MgAs2O6 [P42/mnm], (100) surface, 6.7 Å film by HSE06@PBE => computed minimum direct band gap 3.901 eV
hexagonal N2 Nb1 V1 [P$\bar{6}$], Va$_\text{Nb}^{0}$ center (site 1 of 3), 36-atom supercell by DFT-PBEsol => D(E) averaged from about 0.4 eV below to about 0.4 eV above E$_F$ 0.237 states/eV per atom
monoclinic Mg2 Te5 Zn3 [Cm] by DFT (LDA) => computed largest energy gap near the Fermi level 1.339 eV, computed E$_{gap}$ (HOMO-LUMO) 1.339 eV
GeSiO4 [C2221], (110) surface, 10.2 Å film by HSE06@PBE => ionization potential (IP) 9.74 eV
trigonal S1 Se1 W1 [P$\bar{3}$m1], isolated sheet, 1-layer by PBE+D3(BJ) => computed band-gap energy 1.79 eV; vs observed: S1 Se1 W1 (P3m1): optical gap = 1.9 eV (film, 1 layer, 0 K, photoluminescence)
Ga4AlP2As3 [R3m], (11-20) surface, 7.8 Å film by DFT (LDA) => computed band-gap energy 0.94 eV
monoclinic Co1 Pt1 [C2/m], (001)-oriented surface, 13.3 Å slab by DFT-PBEsol => work function 5.31 eV
hexagonal tungsten mononitride [P6$_3$/mmc], Sb$_\text{W}$ center (site 2 of 2), 1 of 16 replaced by DFT-PBEsol (remark: doubtful) => ΔE$_{sub}$ 3.87 eV